compound, symmetry, case, functional, result, experimental value
C7H8S, P21, +2.4% biaxial strain in the (010) plane, EV93, computed minimum vertical band gap 3.731 eV, -
AuAlSe2, I-42d, -, HSEsol, computed minimum vertical band gap 0.998 eV; reciprocal of the direction-averaged inverse hole effective mass 0.287 m₀, -
Mg₂GeS₄, P-3m1, -, TASK, computed minimum vertical band gap 3.062 eV, -
C₅FeO₅, C2/c, 3 GPa, DD-r²SCANH, computed minimum vertical band gap 6.351 eV, -
C₂Cl₃N, Cmc2₁, 3 GPa, GW (G0W0 from HSE06), computed minimum vertical band gap 8.089 eV, -
KSnAs, P63mc, -, HSE06@PBE, computed minimum vertical band gap 0.663 eV, -
AlAgMo₂O₈, P-3m1, lattice parameters set to ScAgMo₂O₈ values, DFT-PBEsol, computed minimum vertical band gap 3.014 eV, -
SeO₂ (selenium dioxide), P2₁2₁2₁, 3 GPa, rev-vdW-DF2, computed minimum vertical band gap 3.157 eV, -
Cs₂PdS₂, Cmc2₁, "-3.6% biaxial strain in (100), no Poisson relaxation", GW (G0W0 from PBE), computed minimum vertical band gap 2.442 eV, -
CaRhO6Br, P312, -, DFT-r2SCAN, computed minimum vertical band gap 1.060 eV, -
In₃AlP₃As, P3m1, "-2.25% biaxial strain in (0001), no Poisson relaxation", DD-r²SCANH, computed minimum vertical band gap 1.637 eV, -
SiO₂ (silica), P1, [100] axis strained uniaxially by +1%, DFT-HSE06, "computed minimum vertical band gap 7.555 eV; energy relative to the unstrained structure 0.528 meV atom⁻¹; σ (uniaxial, tension positive) 1.184 GPa", "unstrained SiO2 (P42/mnm): optical gap 8.75 eV (single crystal, 290 K, optical absorption threshold)"
C₃H₆NSb, C2/c, 3 GPa, DD-RSH-CAM, computed minimum vertical band gap 5.176 eV, -
LuVN2, P63/mmc, on the lattice of LuNbN2, DFT-HSE06, computed minimum vertical band gap 0.748 eV, -
Li2ZnSiTe4, I-4, -, SCAN0, computed minimum vertical band gap 3.565 eV, -
HfZrPtS6, P3m1, on the lattice of HfTiPtS6, DFT-r2SCAN, computed minimum vertical band gap 1.442 eV, -
Sc₂H₂FBr₃, P3m1, shear strain of +2.25% between the [11-20] and [0001] directions, GW (G0W0 from r²SCAN), computed minimum vertical band gap 5.042 eV, -
CdSe, R-3m, on the lattice of CdTe, HSE06+D3, computed minimum vertical band gap 1.614 eV; arithmetic mean of the Voigt and Reuss shear moduli 6.07 GPa; Young's modulus (Voigt–Reuss–Hill average) 14.71 GPa; elastic stiffness c11 50.79 GPa; elastic stiffness c12 17.33 GPa; elastic stiffness c13 -2.20 GPa, "unstrained CdSe (P63mc): band gap 1.7 eV (bulk), shear modulus 15 GPa (polycrystal, 298 K), Young's modulus 50 GPa"
C₁₃H₉BrN₂O₂Te, P2₁/c, -, HISS+SOC, computed minimum vertical band gap 2.328 eV, -
weberite-type La₃NbO₇, Pnma, ε_biax = -1.2% in the (100) plane, DFT-HSE06, computed minimum vertical band gap 4.437 eV; reciprocal of the direction-averaged inverse hole effective mass 2.115 m₀, -
Cd₅Mg₂Te₇, R3m, [0001] axis strained uniaxially by -1.6%, DFT-PBEsol, computed minimum vertical band gap 0.947 eV, -
alpha-GeSe, Pnma, -, DFT-HSE06, computed minimum vertical band gap 1.405 eV, "smallest direct gap 1.15 eV (single crystal, room-temperature absorption)"
ZnAl₂O₄ (zinc aluminate), Cmcm, -, DFT-HSE06, computed minimum vertical band gap 5.693 eV; median optical transition energy E_med 14.08 eV, -
CsS₃Cl, R3m, -, HSE06@PBE, computed minimum vertical band gap 3.007 eV, -